Calculated properties

compound; symmetry; system; theory; V/N [Å^3/atom]; expt.
Au4Pb2P3Sb; Cm; [100] axis strained uniaxially by -1%; DFT (PBEsol); 22.7; -
Ga3P2As; P3m1; -; DFT (PBEsol); 20.9; -
ordered Zr0.5Ti0.5O2; P-4m2; at a pressure of 2 GPa; PET-MAD-S 1.6 (machine-learned potential); 10.5; -
alpha-LiGaO2; -; -; MACE-MPA-0 (machine-learned potential); 9.1; LiGaO2 (Pna21): volume 10.75 Å³/atom (diffraction)
LaLuAl2O6; I-42m; -; DFT (PBEsol); 10.3; -
SnGe2N4; Pm; [100] axis strained uniaxially by -2.25%; DFT (PBE); 13.8; -
tetragonal MoSi2; -; -; DFT-LDA; 13.1; volume 13.42 Å³/atom (diffraction)
K2Cd2PSb; P3m1; -; DFT (PBE); 36.2; -
AlB3N4; Imm2; at a pressure of 2 GPa; PBE+D4; 9.7; -
CoCu3; Pmmm; +3% biaxial strain in the (001) plane; SevenNet-l3i5 (machine-learned potential); 12.0; -
Sn4S3Se4Te; P3m1; -; r2SCAN+D3(BJ); 25.7; -
ordered Si0.5Ge0.5; P-3m1; -; r2SCAN+rVV10; 21.3; -